Computed values

[GAM] HfRh4Zn2Al [P4/mmm], Ge substituting for Al, 1 in 4 (remark: doubtful: it includes the strain energy of another functional's geometry): substitution energy = 0.13 eV
[PBEsol] rhombohedral Ga₃RuMg₂ [R-3m, No. 166]: density of states within about 0.4 eV of the Fermi level = 0.398 states/eV per atom
[LDA] trigonal BaSbAsO₆ [P312, No. 149], neutral interstitial hydrogen atom, 27-atom cell: theoretical widest gap near the Fermi level = 1.992 eV, theoretical gap between filled and empty levels = 0.085 eV
[r2SCAN] tetragonal HgRb₂O₂ [I4/mmm, No. 139], substitutional cadmium impurity at the mercury site, 1 in 9 (remark: doubtful): mean distance from the doped site to its 2 nearest neighbours = 1.955 Å
[LDA] hexagonal Co₅Mo (10-10) surface [P-62m, No. 189], 3.8 Å film: theoretical band gap = 0.00 eV
[r2SCAN] trigonal SrNa₂O₂ (11-20) surface [P-3m1, No. 164], 7.5 Å film: ionization potential = 3.66 eV
[LDA] cubic Ga₂Mg [Fd-3m, No. 227], neutral vacancy on the magnesium sublattice, 48-atom cell, Ga-rich (remark: doubtful: it includes the strain energy of another functional's geometry): formation energy = 0.61 eV
[HSE06] tetragonal Ru₅NbTa₂Ti₂ (101) surface [P4/mmm, No. 123], 12.0 Å film: work function = 3.62 eV
[r2SCAN] tetragonal Cu₂MnMgS₄ (100) surface [I-42m, No. 121], 5.3 Å film: surface energy = 1.03 J/m²
[PBEsol] cubic MnCaCs₂F₆ [Fm-3m, No. 225], neutral vacancy on the cesium sublattice, 30-atom cell: theoretical widest gap near the Fermi level = 2.249 eV, theoretical gap between filled and empty levels = 0.000 eV
[PBEsol] tetragonal InMg₄Sr₂Ge₃ [P-4m2, No. 115]: density of states within about 0.4 eV of the Fermi level = 0.255 states/eV per atom
[r²SCAN-L] orthorhombic In₃AgAu₁₂ [Amm2, No. 38], neutral indium-on-gold antisite defect (site 2 of 6), 32-atom cell: density of states within about 0.4 eV of the Fermi level = 0.299 states/eV per atom
[r2SCAN] orthorhombic NbCu₃S₂Te₂ [Cmm2, No. 35], substitutional chlorine impurity at the tellurium site, 1 in 8: lattice constant a = 7.921 Å, lattice constant b = 8.318 Å, lattice constant c = 5.703 Å, mean distance from the doped site to its 4 nearest neighbours = 2.823 Å, change in volume per atom = 0.021 %
[HSE06] tetragonal Cu₂PtMn [I4/mmm, No. 139]: density of states within about 0.2 eV of the Fermi level = 0.264 states/eV per atom, spin polarisation near the Fermi level = -24.86 %, largest spin moment on one atom = 4.319 μB
[r2SCAN] tetragonal VMo₂O₆ (001) surface [P4₂/mnm, No. 136], 4.2 Å film: electron affinity = 4.38 eV
[r²SCAN+rVV10] SnAl2O4 [Ama2], neutral Al vacancy, 42-atom cell: net spin moment of the cell = 1 μB, largest spin moment on one atom = 0.179 μB
[PBEsol] monoclinic FeTa₂O₆ (iron(II) tantalate) [C2/m, No. 12], neutral vacancy on the oxygen sublattice (next to 1 Ta), 36-atom cell: mean outward shift of the defect site's first shell of neighbours = 0.045 Å, largest shift of a host atom = 0.486 Å
[HSE06] orthorhombic V₂Sr₃BaO₈ [Amm2, No. 38]: largest spin moment on one atom = 0.955 μB
[optPBE-vdW] Hf3Ru2Ni [P4/mmm], (110) surface, 11.3 Å film: work function = 4.42 eV
[PBEsol] monoclinic Co₉LaMg₂ [C2/m, No. 12], neutral lanthanum-on-magnesium antisite defect, 36-atom cell, from the pure elements: formation energy = -0.01 eV
[GW (G0W0 from r²SCAN)] monoclinic Ga₁₄In₂AsP₁₅ [Pm, No. 6]: theoretical widest gap near the Fermi level = 2.126 eV, theoretical gap between filled and empty levels = 2.126 eV
[HSE06] CdAt3 [C2], I substituting for At (site 1 of 4), 1 in 24 (remark: doubtful: it includes the strain energy of another functional's geometry): substitution energy = 0.22 eV
[HISS] rhombohedral ErCsS₂ [R-3m, No. 166]: net magnetic moment = 0.75 μB per atom
[HSE06] ZrW2O8 [Pmn21], Hf substituting for Zr, 1 in 4: theoretical widest gap near the Fermi level = 5.044 eV, theoretical gap between filled and empty levels = 5.044 eV [expt.: undoped ZrW2O8 (P213): band gap 4.0 eV]
[optB88-vdW] trigonal Sn₃PdLa₃Ge₂ [P31m, No. 157], neutral palladium-on-germanium antisite defect, 27-atom cell: density of states within about 0.4 eV of the Fermi level = 0.532 states/eV per atom
[r²SCAN+D3(BJ)-ATM] Cs2SnCl2At2 [I4/mmm], (100) surface, 13.9 Å film: electron affinity = 2.78 eV
[MACE-MPA-0+D3(BJ) (machine-learned potential)] hexagonal CuKSe [P6₃/mmc, No. 194], neutral vacancy on the selenium sublattice, 24-atom cell, from the pure elements: formation energy = 4.52 eV
[LDA] tetragonal AlZnBaSi₂ (100) surface [I-4m2, No. 119], 8.9 Å film (remark: doubtful: it includes the strain energy of another functional's geometry): surface energy = 0.86 J/m²
[r²SCAN+rVV10] Mn2InTaO6 [R3]: largest spin moment on one atom = 4.305 μB
[r2SCAN] monoclinic Ti₃FeMnO₈ [Cm, No. 8] (remark: not the ground state): mean distance from Fe to its 5 nearest neighbours = 2.151 Å, mean distance from Mn to its 5 nearest neighbours = 2.180 Å
[TASK] monoclinic Pb₂SSe [Pm, No. 6], neutral vacancy on the sulfur sublattice (site 2 of 3), 24-atom cell: theoretical widest gap near the Fermi level = 0.304 eV, theoretical gap between filled and empty levels = 0.304 eV [expt.: undoped PbS0.5Se0.5 (alloy, Fm-3m): band gap 0.33 eV (300 K)]
[HSE06] trigonal In₈Co [P31m, No. 157], neutral vacancy on the indium sublattice (next to 2 Co and 8 In), 27-atom cell: density of states within about 0.4 eV of the Fermi level = 0.430 states/eV per atom